As1 Cu3 S4 [Pmc21, orthorhombic] by PBEsol => cell volume per atom 17.8 Å³/atom [experiment: As1 Cu3 S4 (Pmn21): volume 18.46 Å³/atom (diffraction)]
Hg1 Pb1 S2 [P-4m2, tetragonal] by AK13 => average electron effective mass 0.43 m_e
CSe2 [Pa-3] by rev-vdW-DF2 => G_Hill 18.91 GPa, E_Hill 50.79 GPa, ΔE (vs. R-3c phase) 745.6 meV atom⁻¹, VRH Poisson's ratio 0.343, polycrystalline longitudinal elastic wave velocity v_l 3.781 km s⁻¹, transverse sound velocity v_t of the polycrystalline aggregate 1.849 km s⁻¹
thortveitite (Sc2Si2O7) [C2/m] by r2SCAN => calculated smallest valence-to-conduction band gap at the same k-point 5.130 eV
cobalt [P4132, cubic], -1.2% biaxial strain in the (001) plane by PBEsol => cell volume per atom 10.5 Å³/atom [experiment: unstrained Co (Fm-3m): volume 11.13 Å³/atom (291 K, diffraction)]
Al4 Pd2 Sc3 [P-6, hexagonal], on the lattice of Sc3Pd2In4 by rev-vdW-DF2 => density of electronic states g(E) within roughly 0.2 eV on either side of the Fermi level 0.433 states/eV per atom
ScNi2Sb [Fm-3m] by PBEsol => density of electronic states g(E) within roughly 0.2 eV on either side of the Fermi level 0.478 states/eV per atom, Fermi-surface average of v_F 3.699 10⁵ m/s
Co1 Sc2 Ta1 [Imm2, orthorhombic] by HSE06 => cell volume per atom 18.1 Å³/atom